First-principles data

VIrRhCo (space group Pmmm), at 4 GPa by PBEsol => density of states within about 0.2 eV of the Fermi energy 0.602 states/eV per atom, average band velocity magnitude at EF 4.190 10⁵ m/s
In3GaAs3P (space group P4/mmm), -1.2% biaxial strain in the (001) plane by PBEsol+D3(BJ) => density of states within about 0.2 eV of the Fermi energy 0.539 states/eV per atom
NbRu2Al3 (space group P4/mmm) by rMS-RPBEl => density of states within about 0.2 eV of the Fermi energy 0.702 states/eV per atom
HfTi3C3Si (space group R3m), +1% uniaxial strain along [0001], other dimensions held by SOGGA => density of states within about 0.2 eV of the Fermi energy 0.309 states/eV per atom
PtRu8 (space group I4/mmm), on the lattice of PtNi8 by GAM => density of states within about 0.2 eV of the Fermi energy 0.833 states/eV per atom
HfTi5Sn2O (space group Cm), on the lattice of Ti5CrSn2O by PBEsol => density of states within about 0.2 eV of the Fermi energy 0.797 states/eV per atom
MgSc4Al5 (space group P4/mmm), +1.5% biaxial strain in the (001) plane by r²SCAN+D3(BJ) => density of states within about 0.2 eV of the Fermi energy 0.503 states/eV per atom, E_strained − E_unstrained 1.585 meV/atom, average of the two in-plane principal stresses (tension taken as positive) 0.955 GPa
BaAg2ZnSi (space group Imm2) by mBEEF => density of states within about 0.2 eV of the Fermi energy 0.309 states/eV per atom
MnGa4 (space group Im-3m) by PBEsol (remark: not the ground state) => density of states within about 0.2 eV of the Fermi energy 0.445 states/eV per atom, spin polarization near the Fermi level 45.06 %, maximum site-projected spin moment 0.576 μ_B [experiment: ordered moment = 0.8 μB (for Mn, at 1.5 K, by neutron powder diffraction, on a polycrystal)]
TaC2 (space group P6/mmm) by LDA => density of states within about 0.2 eV of the Fermi energy 0.446 states/eV per atom, average band velocity magnitude at EF 8.071 10⁵ m/s
SnNi3S4 (space group P-43m) by PBEsol => density of states within about 0.2 eV of the Fermi energy 0.890 states/eV per atom, VRH shear modulus G 29.21 GPa, E_Hill 75.64 GPa, C11 108.8 GPa, C12 37.78 GPa, C44 25.63 GPa
HfTaSe4 (space group P-3m1), +1% biaxial strain in the (0001) plane by r²SCAN+D3(BJ) => density of states within about 0.2 eV of the Fermi energy 0.399 states/eV per atom, E_strained − E_unstrained 2.080 meV/atom, average of the two in-plane principal stresses (tension taken as positive) 1.513 GPa
AgSnGe2Te4 (space group P2/m) by LDA => density of states within about 0.2 eV of the Fermi energy 0.453 states/eV per atom
SrYMg4Pt2 (space group Amm2), -2% uniaxial strain along [100] by BEEF-vdW => density of states within about 0.2 eV of the Fermi energy 0.612 states/eV per atom
Nb3TeSe (space group Cmcm) by rev-vdW-DF2 (remark: doubtful) => density of states within about 0.2 eV of the Fermi energy 0.518 states/eV per atom
Co3Pd (space group P-6m2) by r2SCAN => density of states within about 0.2 eV of the Fermi energy 0.787 states/eV per atom, average band velocity magnitude at EF 3.547 10⁵ m/s, spin polarization near the Fermi level -66.42 %, maximum site-projected spin moment 1.993 μ_B